Computed values

Compound & Space group & System & Functional & Remark & Result & experiment \\
\hline
MnPtFe$_6$ & P4/mmm & neutral Pt vacancy defect (Vac$_{Pt}$), 32-atom cell & DFT-PBEsol & doubtful & density of electronic states g(E) within roughly 0.4 eV on either side of the Fermi level 1.244 states/eV per atom; spin polarisation of the electronic states near the Fermi level -7.23 %; net spin magnetic moment per cell 30.43 Bohr magnetons; maximum local spin moment 2.390 Bohr magnetons & - \\
CdMnTe2 & P-3m1 & (10-10) surface, 14.7 Å film & DFT-PBE & not the ground state & mean NN distance 2.907 Å; slab thickness between the outermost nuclei 13.58 Å; min. internuclear distance 2.804 Å & - \\
Fe3N & P6322 & - & LAK & - & density of electronic states g(E) within roughly 0.4 eV on either side of the Fermi level 0.655 states/eV per atom; spin polarisation of the electronic states near the Fermi level -25.75 %; maximum local spin moment 2.600 Bohr magnetons & ordered moment 2.2 μB (powder, for Fe, 4.2 K, time-of-flight neutron diffraction) \\
ScTaSe₂Te₂ & P3m1 & Bi atom occupying a Te lattice site (next to 3 Ta), Bi doping level: 25% & PBE+D3(BJ) & - & density of electronic states g(E) within roughly 0.4 eV on either side of the Fermi level 0.524 states/eV per atom & - \\
CdZn$_2$S$_2$Se & Imm2 & - & DFT-PBE & - & unit cell dimension a 3.992 Å; b-axis length 4.021 Å; cell parameter along the c axis 17.22 Å; crystallographic density D$_x$ 4.641 g/cm3; mean NN distance 2.424 Å; min. internuclear distance 2.378 Å & - \\
Be$_4$CuAl & Cm & neutral antisite Cu on the Be sublattice (Cu$_{Be}$) (12-fold site), under -4.5% of biaxial strain in the (110) plane, 36-atom cell, from the pure elements & PET-OMAD-S (machine-learned potential) & - & defect formation enthalpy ΔH$_f$ -0.38 eV & - \\
NbMoReS$_6$ & Cm & atomically thin sheet, 2 layers & DFT-PBE & - & electron effective mass 0.69 m_e & - \\
ferroelectric orthorhombic zirconia & - & neutral Zr vacancy defect (Vac$_{Zr}$), 24-atom cell & DFT-PBE & - & calculated largest energy gap near the Fermi level 3.250 eV; calculated E$_{gap}$ (HOMO-LUMO) 0.000 eV & undoped ZrO2 (phase not stated): band gap 5.7 eV (approximate) \\
AuCuSn$_2$ & P3m1 & - & DFT-PBEsol & - & unit cell dimension a 4.229 Å; cell parameter along the c axis 15.74 Å & - \\
CuSbS$_2$ (copper antimony disulfide) & Pnma & - & PBE+D3(BJ) & - & calculated E$_g$ (direct) 0.928 eV & smallest direct gap 1.6 eV (300 K, optical absorption) \\
InGa$_3$N$_2$As$_2$ & Amm2 & neutral Ga vacancy defect (Vac$_{Ga}$) (site 1 of 2), 32-atom cell, from the pure elements & PET-OMat-S (machine-learned potential) & - & defect formation enthalpy ΔH$_f$ 1.20 eV & - \\
BP & P3m1 & C substituting for P (site 1 of 2), 1 in 18 & hybrid DFT (HSE06) & doubtful & net spin magnetic moment per cell 0.000 Bohr magnetons; maximum local spin moment 0.000 Bohr magnetons & - \\
HfSnPt2S8 & - & sheet & SevenNet-l3i5+D3(BJ) (machine-learned potential) & - & mixing enthalpy ΔH$_{mix}$ with respect to HfPtS$_4$ and SnPtS$_4$ in the same 2D structure 6.332 meV per atom & - \\
Al2SeS & P63mc & sheet, 1 layer & PBE+D3(BJ) & doubtful & ionization potential (IP) 6.01 eV & - \\
ZrTiSe4 & - & sheet & DFT-PBE & doubtful: it includes the strain energy of another functional's geometry & mixing enthalpy ΔH$_{mix}$ with respect to TiSe$_2$ and ZrSe$_2$ in the same 2D structure 19.52 meV per atom & - \\
HfTiNb$_4$Mn$_2$P$_4$ & Pm & - & DFT-PBEsol & - & net magnetic moment μ 0.30 μB/atom & - \\
wurtzite zinc telluride(10$\bar{1}$0) surface & P6$_3$mc & 11.3 Å film & HSEsol & - & calculated E$_g$ (direct) 2.368 eV & ZnTe (P63mc): band gap 2.3 eV (nanostructure, micro-photoluminescence of single nanowires at room temperature) \\
GeCo & Pm$\bar{3}$m & - & DFT-PBE & - & unit cell dimension a 2.928 Å; crystallographic density D$_x$ 8.700 g/cm3; mean NN distance 2.536 Å; min. internuclear distance 2.536 Å & GeCo (Ni3Sn4 type, C2/m): density 8.24 g/cm³ (pycnometric) \\
InGa$_2$AlAs$_4$ & Pm & neutral As vacancy defect (Vac$_{As}$) (next to 3 Ga and 1 In), 32-atom cell, from the pure elements & DFT-PBE & doubtful & defect formation enthalpy ΔH$_f$ 2.36 eV & - \\
sylvite (potassium chloride) & - & - & PBE+D3(BJ) & - & calculated energy gap 5.30 eV & band gap 8.4 eV (direct) \\
α-quartz silica(0001) surface & P3$_2$21 & 7.4 Å film & LAK & - & electron affinity χ 4.74 eV & SiO2 (amorphous): electron affinity 0.9 eV (300 K, approximate) \\
Ni$_2$AsI(11$\bar{2}$0) surface & P$\bar{6}$m2 & 5.6 Å film & DFT (LDA) & - & work function Φ 4.37 eV & - \\
SnGe & Iba2 & - & DFT (r2SCAN) & - & calculated energy gap 0.00 eV & - \\
wurtzite zinc selenide(10$\bar{1}$0) surface & P6$_3$mc & 3.5 Å film & DFT-PBE & - & ionization potential (IP) 5.76 eV & ZnSe (phase not stated): ionisation energy 6.82 eV (photothreshold) \\
TaMoN$_2$(10$\bar{1}$0) surface & P$\bar{3}$m1 & 7.5 Å film & DFT-PBE & - & calculated energy gap 0.00 eV & - \\
FePd (iron palladium) & R$\bar{3}$m & - & EAM (force field) & - & elastic stiffness c44 46.01 GPa & - \\
B4 zinc oxide(10$\bar{1}$0) surface & - & 11.4 Å film & PW91 & - & ionization potential (IP) 5.90 eV & ionisation energy 7.82 eV ((10-10) face) \\
pyrite-type zinc diselenide & - & neutral Zn vacancy defect (Vac$_{Zn}$), 24-atom cell, Zn-rich & DFT-PBEsol & - & defect formation enthalpy ΔH$_f$ 1.84 eV & - \\
HfZrSSe$_3$ & Pm & - & PBE+D3(BJ) & - & lowest zone-center optical phonon frequency (negative if imaginary) 64.28 1/cm & - \\
ZnGa$_2$S$_4$ (zinc thiogallate) & I$\bar{4}$2m & (101) facet, 4.6 Å film & DFT (r2SCAN) & - & ionization potential (IP) 6.59 eV & - \\
thortveitite-type In2Ge2O7 & C2/m & (110) surface, 5.3 Å film & DFT (LDA) & - & ionization potential (IP) 7.56 eV & - \\
TiWAl$_6$ & C2/m & - & BLYP & - & density of electronic states g(E) within roughly 0.4 eV on either side of the Fermi level 0.286 states/eV per atom & - \\